AgPS (Pnma) (+4.5% shear strain between [010] and [100]) was studied in DFT-r2SCAN, where its calculated E$_{g}$^dir equals 0.546 eV.
TeSe$_{3}$O (P1, no. 1) (at 2 GPa) was studied in RS-DDH, where its calculated E$_{g}$^dir equals 1.623 eV.
RbSr$_{2}$BiO$_{5}$ (Immm, no. 71) was studied in DD-RSH-CAM, where its calculated E$_{g}$^dir equals 4.417 eV.
Within GFN1-xTB (tight binding), AlB$_{4}$N$_{5}$ (I$\bar{4}$, no. 82) (-3% uniaxial strain along [001]) is found to have a calculated E$_{g}$^dir of 4.902 eV.
C4H6I2N2Zn (Cmcm) (at 4 GPa) was studied in PBEsol+D3(BJ), where its calculated E$_{g}$^dir equals 3.338 eV.
Within r2SCAN+rVV10, GaI$_{2}$ (Cm, no. 8) is found to have a calculated E$_{g}$^dir of 2.719 eV.
CdZnSSe (P6$_{3}$mc, no. 186) (-2% biaxial strain in the (10-10) plane) was studied in r2SCAN0, where its calculated E$_{g}$^dir equals 3.185 eV. In experiments on Cd0.5Zn0.5S0.5Se0.5 (wurtzite, P63mc), the band gap is 2.43 eV (film, 300 K, optical transmission).
KLiZn$_{3}$O$_{4}$ (Cm, no. 8) (+1.5% biaxial strain in the (001) plane) was studied in DFT-HSE06, where its calculated E$_{g}$^dir equals 3.316 eV.